Q: What does r2SCAN meta-GGA give for SrY2Se4 in P2/m?
A: The formation enthalpy is -2.26 eV atom⁻¹.

Q: What does OFR2 give for CoNiIr4Si4 in P-3m1 (superlattice with a 1 + 1 repeat)?
A: The formation enthalpy is -0.56 eV atom⁻¹.

Task: estimate the r2SCAN meta-GGA result for KRbTiCl5 in Pmm2 (superlattice with a 2 + 2 repeat).
Answer: formation enthalpy -2.09 eV atom⁻¹

Q: What does vdW-DF-C09 give for NaCuMnTe2 in P3m1 (remark: doubtful: it includes the strain energy of another functional's geometry)?
A: The formation enthalpy is -0.14 eV atom⁻¹.

Q: What does r2SCAN meta-GGA give for Nb3Si in Pmmn?
A: The formation enthalpy is -0.24 eV atom⁻¹.

Task: estimate the SOGGA result for AgAuIn4 in P-3m1 (superlattice with a 4 + 4 repeat) (remark: doubtful: it includes the strain energy of another functional's geometry).
Answer: formation enthalpy -0.03 eV atom⁻¹

Q: What does DFT (PBEsol) give for AgCuAlGaSe2Te2 in C2 (superlattice with a 1 + 1 repeat)?
A: The formation enthalpy is -0.36 eV atom⁻¹.

Q: What does DFT-LDA give for LiCuGeSe3 in P1 (superlattice with a 2 + 2 repeat) (remark: doubtful: it includes the strain energy of another functional's geometry)?
A: The formation enthalpy is -0.43 eV atom⁻¹.

Q: What does MS-B86bl give for Ge2SnPbC2 in Imm2 (superlattice with a 1 + 1 repeat) (remark: doubtful: it includes the strain energy of another functional's geometry)?
A: The formation enthalpy is 0.82 eV atom⁻¹.

Task: estimate the r2SCAN-L result for CaHgGe in P63/mmc (remark: doubtful: it includes the strain energy of another functional's geometry).
Answer: formation enthalpy -0.41 eV atom⁻¹

Q: What does DFT (PBEsol) give for post-perovskite NaZnF3 in Cmcm?
A: The formation enthalpy is -2.48 eV atom⁻¹.
Experimentally, NaZnF3 (Pnma) has a formation enthalpy of -1344 kJ/mol (powder, 298 K, solution calorimetry in nitric acid).

Q: What does DFT (PBEsol) give for Pt2Cu3Ag3 in R-3m (superlattice with a 2 + 2 repeat)?
A: The formation enthalpy is 0.00 eV atom⁻¹.